Compound, Symmetry, System, Functional, Remark, Result, observed
TaSiC2, P63mc, -, DFT-PBEsol, -, volume 12.1 Å³ per atom, -
BaSrPt2P2, P-3m1, -, DFT-PBE, -, density of states within about 0.4 eV of the Fermi level 0.478 states/eV per atom, -
InGaSSe, -, "nanosheet, bilayer, one layer rotated by 180°, Se directly above Ga", PBEsol+D3, -, ionization energy 5.77 eV, -
B2 KCl, -, -, PET-OMAD-S (machine-learned potential), -, volume 26.1 Å³ per atom, KCl (Fm-3m): volume = 31.15 Å³/atom (diffraction)
Ta2Mo, Fmmm, -, DFT-PBE, -, lattice constant a 3.243 Å; lattice constant b 4.734 Å; lattice constant c 13.59 Å; density 14.58 g/cm³; mean distance to the nearest neighbour 2.739 Å; mean distance from Ta to its 14 nearest neighbours 3.028 Å, -
Sr2ZrTiO6, Pmm2, -, MACE-MPA-0 (machine-learned potential), -, formation energy -3.31 eV per atom, -
SnGeO4, P-421m, -, HSE06@PBE, -, calculated band gap 2.87 eV, -
InGaTe2, -, nanosheet, PBE+D3(BJ), -, calculated smallest direct gap 1.387 eV, -
InTe, -, "nanosheet, bilayer, 180° twist, Te above a hollow site", PBE+D3, -, electron affinity 4.03 eV, -
Al4P3As, Amm2, -, DFT-PBE, -, calculated band gap 1.35 eV, -
MoS2, -, "nanosheet, 2L, θ = 0°, S-over-hollow registry", PET-OMat-S+D3(BJ) (machine-learned potential), -, binding energy of the two layers 0.468 J/m², -
GeSb2Se4, -, nanosheet, DFT (r2SCAN), doubtful, electron affinity 5.54 eV, -
TaW2, Fmmm, -, PW91, doubtful: it includes the strain energy of another functional's geometry, formation energy -0.06 eV per atom, -
TaWSe4, P-6m2, -, DFT-PBE, -, density of states within about 0.4 eV of the Fermi level 0.362 states/eV per atom, -
WVN2, Pmma, -, DFT-PBE, -, volume 9.5 Å³ per atom, -
Al2AsP, R3m, 1/1 SL, SevenNet-0 (machine-learned potential), -, formation energy -0.57 eV per atom, -
CoPdPtNi2, Pm, 1 + 1 superlattice, PET-OMat-S (machine-learned potential), -, shear modulus (Hill average) 84.87 GPa; Young's modulus (Hill average) 222.3 GPa; Poisson's ratio (Hill average) 0.310; longitudinal speed of sound in a polycrystal 5.011 km/s; transverse speed of sound in a polycrystal 2.630 km/s; elastic Debye temperature 373.1 K, -
HfZr3C4, Cmmm, -, rSCAN, -, density of states within about 0.4 eV of the Fermi level 0.140 states/eV per atom, -
Sc2TaNbO8, P-1, 2/2 SL, DFT (LDA), -, volume 11.1 Å³ per atom, -
In2Al2PAs3, R3m, -, optB86b-vdW, -, volume 25.2 Å³ per atom, -
Mg2CdAsP, P-4m2, 2/2 SL, PBE+D3, -, density of states within about 0.4 eV of the Fermi level 0.138 states/eV per atom, -
KLaHfTiO6, Pmm2, 2/2 SL, DFT-PBE, doubtful, hole mass (harmonic mean over directions) 1.847 m_e, -
MgInH3, Pm-3m, -, DFT-PBE, -, volume 12.6 Å³ per atom, -
PbSe, -, "nanosheet, double layer, interlayer rotation 180°, Pb–Pb eclipsed across the interface", DFT (LDA), doubtful, electron affinity 5.70 eV, -
Ga2SeS, -, "nanosheet, bilayer, one layer rotated by 180°, S directly above Ga", HSE06@PBE, -, calculated band gap 2.50 eV, -
TiSnSi2Ge4, P-42m, 1/1 SL, PET-MAD-S 1.6 (machine-learned potential), -, volume 24.2 Å³ per atom, -
TiSeTe, -, "nanosheet, bilayer, one layer rotated by 180°, Se directly above Te", DFT (LDA), -, density of states within about 0.2 eV of the Fermi level 0.434 states/eV per atom; binding energy of the two layers 0.139 J/m², -
CoPtCu2, P4mm, -, EAM (force field), -, shear modulus (Hill average) 50.77 GPa; Young's modulus (Hill average) 136.8 GPa; elastic constant C11 223.7 GPa; elastic constant C12 91.91 GPa; elastic constant C13 134.1 GPa; elastic constant C33 178.8 GPa, -
La4BiSbO4, P4/mmm, 1/1 SL, DFT (r2SCAN), doubtful, density of states within about 0.4 eV of the Fermi level 0.170 states/eV per atom, -
IrPt, P-6m2, 1 + 1 superlattice, CHGNet 0.3.0 (machine-learned potential), -, volume 15.1 Å³ per atom, -
MoWRu4Co2, P-6m2, 1/1 SL, DFT-PBE, -, formation energy 0.14 eV per atom, -
hexagonal InGaO3, P63/mmc, -, SevenNet-l3i5+D3(BJ) (machine-learned potential), -, volume 11.8 Å³ per atom, volume = 11.42 Å³/atom (diffraction)